First-principles data

KCO2H (100) (Cmcm, orthorhombic), 5.8 Å film | DFT-PBEsol | electron affinity: 2.17 eV
AlGa3P2NAs (Pm, monoclinic) | PET-OMAD-S (machine-learned potential) | isotropic aggregate VS: 3.256 km/s | Debye temperature ΘD from the average sound velocity: 409.9 K
SnGaMg6 (P4/mmm, tetragonal), arsenic atom occupying a tin lattice site (As_Sn), 1 in 8 | DFT (LDA) | density of states within about 0.4 eV of the Fermi energy: 0.343 states/eV per atom
Al2Ga4AsSb5 (P3m1, trigonal), bismuth atom occupying an antimony lattice site (Bi_Sb) (site 3 of 5), 1 in 20 | DFT-HSE06 (remark: doubtful: it includes the strain energy of another functional's geometry) | substitutional energy: 0.58 eV
TiHfSSe3 (C2/m, monoclinic), two-dimensional crystal, 2 layers | r2SCAN+D3(BJ)-ATM | ionization potential: 5.67 eV
alpha-iron disilicide, ruthenium atom occupying an iron lattice site (Ru_Fe), 1 in 8 | DFT-r2SCAN | lattice parameter along the a axis: 2.707 Å | cell parameter along the c axis: 5.117 Å | mean dopant-site bond length (CN = 8): 2.431 Å | change in average atomic volume: 2.175 %
AgAlSeS (I212121) | DFT-r2SCAN (remark: doubtful: the cell and its end members may not have kept one structure) | mixing enthalpy with respect to I-42d AgAlS2 and I-42d AgAlSe2: 4.661 meV/atom
PdRhLaSbAs (P4/nmm, tetragonal), neutral rhodium-site vacancy (V_Rh), 30-atom cell | DFT-r2SCAN | mean outward relaxation of the nearest neighbours around the defect: -0.001 Å | maximum host-atom displacement Δr_max: 0.111 Å
MgZn3O4 (I4/mmm), (100) surface, 6.4 Å film | DFT-HSE06 | theoretical band-gap energy: 2.64 eV; vs experiment: MgZn3O4 (alloy, P63mc): band gap 3.83 eV (film, optical absorption)
NbZrN (100) (P4/nmm, tetragonal), 9.9 Å film | DFT-r2SCAN | surface energy: 2.34 J/m^2
B5N2PAs2 (Cm, monoclinic), neutral nitrogen-site vacancy (V_N) (site 1 of 2), 30-atom cell | GW (G0W0 from r2SCAN) | theoretical largest eigenvalue gap in the neighborhood of the Fermi level: 0.583 eV | theoretical occupied-unoccupied gap: 0.491 eV
Ga4AsSb3 (P-4m2, tetragonal), neutral arsenic-site vacancy (V_As), 32-atom cell | DFT-HSE06 | theoretical occupied-unoccupied gap: 0.000 eV